Simulation summary

compound	symmetry	system	measured	method	remark	result
alpha-quartz SiO2	P3221	(0001) surface, 5.5 Å film	SiO2 (phase not stated): electron affinity 0.9 eV	PBE	-	CBM depth below vacuum 4.62 eV
tetragonal LiMn₂Se₄	I4₁/amd, tetragonal	-	-	PBE	-	cell parameter a 7.478 Å; unit-cell edge length c 10.58 Å
rhombohedral CoNi (101̄0) surface	R3̄m, rhombohedral	thickness t = 4.9 Å	-	EAM (force field)	-	surface energy σ 2.14 J m⁻²
2H-tin disulfide	-	-	-	PBE+D3(BJ)	-	atomic volume 22.5 Å³ per atom
cubic In₄As₃P	P4̄3m, cubic	-	-	HSE03	-	theoretical electronic band gap 0.28 eV
MoPt2-type VPt₂ (010) surface	-	thickness t = 5.7 Å	-	PBEsol	-	work function Φ 4.76 eV
triclinic NbMoAs₄	P1, triclinic	-	-	r2SCAN	-	density of states within about 0.4 eV of the Fermi energy 0.398 states/eV per atom
LiNbO3-type ZnGeO3	R3c	-	-	PBEsol	-	density 6.447 g/cc; mean nearest-neighbour distance 1.900 Å; cell parameter a 5.035 Å; unit-cell edge length c 13.09 Å; mean separation ⟨d⟩ between germanium and its 6 closest neighbors 1.921 Å
BaNiS2	P4/nmm	(100) surface, 6.6 Å film	-	PBE	-	work function Φ 3.92 eV
anticotunnite cesium selenide	-	neutral Cs vacancy (3-fold site), 24 atoms/cell	-	PBEsol	-	average outward relaxation of the first-neighbor shell around the defect 0.310 Å; maximum displacement of a host atom from its unrelaxed position 0.430 Å
Sn2AsBr	Pmn21	sheet, 2 layers	-	r2SCAN+rVV10	-	CBM depth below vacuum 4.71 eV
CaF2-type platinum dialuminide	-	Si-on-Al substitution, site fraction 1/16	-	PBE	-	energy of substitution 0.45 eV
orthorhombic chromium arsenide (100) surface	-	thickness t = 11.2 Å	-	PBEsol	doubtful: the cells may differ in a second way, such as a distortion that only some of them made, so their differences needn't come from the stated change	mean nearest-neighbour distance 2.434 Å; film thickness t from the outermost nuclear positions 10.97 Å; minimum interatomic distance 2.414 Å
monoclinic FeSO₄F	C2/c, monoclinic	-	ordered moment 4.32 μB (for Fe, 2 K, neutron powder diffraction)	PBE	not the ground state	highest spin magnetic moment among all atomic sites 4.240 μ_B
tetragonal LiBe₂PbGe (100) surface	P4/nmm, tetragonal	thickness t = 3.9 Å	-	PBEsol	-	work function Φ 4.27 eV
monoclinic titanium trialuminide	C2/m, monoclinic	-	-	r2SCAN	-	density of states within about 0.4 eV of the Fermi energy 0.543 states/eV per atom
rhombohedral bismuth (0001) surface	-	thickness t = 19.2 Å	Bi (R-3m): work function 4.17 eV (mean of literature values, contact potential)	PBEsol	-	work function Φ 4.18 eV
trigonal GeSi₃C₃Sn	P3m1, trigonal	-	-	LAK	-	density of states within about 0.4 eV of the Fermi energy 0.117 states/eV per atom
hexagonal tantalum nitride (112̄0) surface	P6̄m2, hexagonal	thickness t = 5.8 Å	-	LDA	-	density of states within about 0.2 eV of the Fermi energy 0.574 states/eV per atom
rhombohedral InSbSeTe₂	R3m, rhombohedral	-	-	PBE+D3(BJ)	-	E_form -0.25 eV/atom
B2CSe	R3m	sheet, 3 layers	-	LDA	-	theoretical electronic band gap 0.27 eV
rhombohedral TaSTe	R3m, rhombohedral	free-standing 2D crystal, N = 2 layers	-	revPBE	doubtful	work function Φ 4.69 eV
tetragonal Cd₂SSe	P4/mmm, tetragonal	-	-	RPBE	doubtful	density of states within about 0.2 eV of the Fermi energy 0.061 states/eV per atom
orthorhombic calcium zirconium sulfide	Pnma, orthorhombic	-	-	PBEsol	-	cell parameter a 8.162 Å; b 3.698 Å; unit-cell edge length c 13.87 Å; density 3.609 g/cc; mean nearest-neighbour distance 2.571 Å; mean separation ⟨d⟩ between zirconium and its 6 closest neighbors 2.549 Å
rhombohedral CsGeBr3	R3m	(11-20) surface, 12.0 Å film	-	PBE	-	theoretical lowest direct bandgap 2.236 eV
tetragonal Na₅Cd₂As₃	I4/mmm, tetragonal	-	-	rev-vdW-DF2	doubtful: the cell isn't fully relaxed	density of states within about 0.4 eV of the Fermi energy 0.126 states/eV per atom
Sn₂ZrPtS₄Se₄	-	neutral Sn-on-Se antisite (next to 2 Sn and 1 Zr) in a sheet, pure-element reservoirs, 36-atom supercell	-	PET-OMAD-S+D3(BJ) (machine-learned potential)	-	ΔEf 1.33 eV
SrAg2	Imma	(110) surface, 6.0 Å film	-	r2SCAN	-	density of states within about 0.2 eV of the Fermi energy 0.366 states/eV per atom
monoclinic WMoSi₄	P2, monoclinic	Ge-on-Si substitution (site 4 of 8), site fraction 1/24	-	PBE	-	energy of substitution 0.72 eV
orthorhombic Cs₂LiSbBr₆	Amm2, orthorhombic	-	-	PBE	-	cell parameter a 11.97 Å; b 7.930 Å; unit-cell edge length c 7.993 Å; density 3.825 g/cc; mean nearest-neighbour distance 2.926 Å; average Br nearest-neighbor distance 2.743 Å
trigonal GaAlPAs (112̄0) surface	P3m1, trigonal	thickness t = 7.9 Å	-	LDA	doubtful: it includes the strain energy of another functional's geometry	surface energy σ 0.83 J m⁻²
tetragonal HfZrGeSiO₈	I4̄, tetragonal	-	-	MACE-MPA-0 (machine-learned potential)	-	compression modulus 216 GPa